Task: estimate the PET-OMat-S (machine-learned potential) result for tetragonal Sr₂HfCrO₆ (space group P4/mmm).
Answer: min. optical phonon freq. at Γ (imag. as negative) -124.0 cm-1

Q: What does PBE give for a nanosheet of BaGeO₂ (same cell size and shape as PbGeO₂)?
A: The me* is 1.19 m_0.

Experiment gives Ni (Fm-3m) a C12 of 147.3 GPa (fcc), a C44 of 125 GPa (fcc) and an ordered moment of 0.6 μB (for Ni, reduced to saturation at 0 K).
Task: estimate the PBEsol result for γ-nickel.
Answer: single-crystal elastic constant C12 183.2 GPa, single-crystal elastic constant C44 148.8 GPa and largest atomic spin magnetic moment 0.653 Bohr magnetons

Q: What does MACE-MPA-0 (machine-learned potential) give for monoclinic TiSnPt₂S₈ (space group C2/m)?
A: The volume is 21.3 Å³ per atom.

Q: What does optB88-vdW give for monoclinic TaPtS₄ (space group P2/m)?
A: The volume is 20.3 Å³ per atom.

Q: What does PBEsol give for rhombohedral Cd₃Al₂O₆ (space group R3m) (remark: doubtful)?
A: The density of states N(E) averaged over approximately EF ± 0.4 eV is 0.051 states/eV per atom.

Q: What does PET-OMAD-S (machine-learned potential) give for CdBi2 (space group P6/mmm)?
A: The single-crystal elastic constant C11 is 63.45 GPa, the single-crystal elastic constant C12 is 64.26 GPa, the single-crystal elastic constant C13 is 21.94 GPa, the single-crystal elastic constant C33 is 100.3 GPa and the single-crystal elastic constant C44 is 5.17 GPa.

Q: What does PBE give for argutite (germania) ((001) biaxial strain, ε = -1.5%)?
A: The E_strained − E_unstrained is 4.852 meV atom⁻¹ and the average of the two in-plane principal stresses (tension taken as positive) is -5.089 GPa.